First-principles data

KLaTi3Bi3Sb2 (C2/m) by r²SCAN+rVV10 → cell volume per atom 26.9 A^3/atom
double perovskite strontium aluminum tantalate by HSE06 → cell volume per atom 11.8 A^3/atom
TlCa16Si7O31F (Pm) by PBE0 → cell volume per atom 14.1 A^3/atom
ZnMo<sub>2</sub>O<sub>4</sub> (Pbcm) by r²SCAN+U → cell volume per atom 12.3 A^3/atom
CsOs<sub>16</sub>Si<sub>14</sub>Sb<sub>2</sub> (P4/mmm) by r2SCAN → cell volume per atom 15.1 A^3/atom
CuNbF<sub>8</sub> (C2/m) by r²SCAN+rVV10 → cell volume per atom 14.3 A^3/atom
Zn<sub>11</sub>I<sub>2</sub>O<sub>18</sub> (P-3) by r2SCAN → cell volume per atom 11.4 A^3/atom
AgCd<sub>15</sub>Ge<sub>15</sub>BiAs<sub>32</sub> (P-4) by HSEsol → cell volume per atom 24.9 A^3/atom
Cs<sub>2</sub>Au (P-3m1) by r²SCAN+rVV10 → cell volume per atom 64.9 A^3/atom
Ca<sub>2</sub>WTeO<sub>8</sub> (I-4) by r2SCAN → cell volume per atom 13.1 A^3/atom
Cu3O2(BO3) (P21/c) by r²SCAN+U+rVV10 → cell volume per atom 9.8 A^3/atom
ZnBe<sub>3</sub>Se<sub>4</sub> (Pmn2<sub>1</sub>) by r2SCAN → cell volume per atom 18.5 A^3/atom
Ti<sub>27</sub>CuC<sub>26</sub> (Fm-3m), non-spin-polarized by r2SCAN → cell volume per atom 10.3 A^3/atom
CaTeO4 (Pbcn) by r2SCAN → cell volume per atom 13.8 A^3/atom [expt.: CaTeO4 (Pna21): volume 16.87 Å³/atom (293 K, diffraction)]
Ru<sub>15</sub>RhSi<sub>16</sub> (Fm-3m) by r2SCAN → cell volume per atom 12.4 A^3/atom
Y<sub>3</sub>Bi<sub>13</sub>O<sub>24</sub> (R3) by r2SCAN → cell volume per atom 17.3 A^3/atom
Sr<sub>5</sub>Nb<sub>2</sub>O<sub>10</sub> (C2) by r²SCAN+rVV10 → cell volume per atom 14.6 A^3/atom
Hg<sub>2</sub>GaSn (I-42d) by r²SCAN+rVV10 → cell volume per atom 23.7 A^3/atom
Ac<sub>3</sub>BiS<sub>3</sub> (Cc), non-spin-polarized by r²SCAN+rVV10 → cell volume per atom 29.3 A^3/atom
ZrMnAl (Cmcm) by r2SCAN → cell volume per atom 17.3 A^3/atom
Nb<sub>11</sub>MnSi<sub>24</sub> (C222) by PBEsol → cell volume per atom 14.2 A^3/atom
Ra<sub>2</sub>InSb<sub>2</sub>F (P4<sub>2</sub>/mcm) by r²SCAN+rVV10 → cell volume per atom 34.4 A^3/atom
Cu<sub>3</sub>Si<sub>4</sub>O<sub>10</sub>(OH)<sub>2</sub> (C2/c) by r²SCAN+U+rVV10 → cell volume per atom 10.8 A^3/atom
Zn<sub>6</sub>Al<sub>10</sub>B (R-3m) by r2SCAN → cell volume per atom 14.9 A^3/atom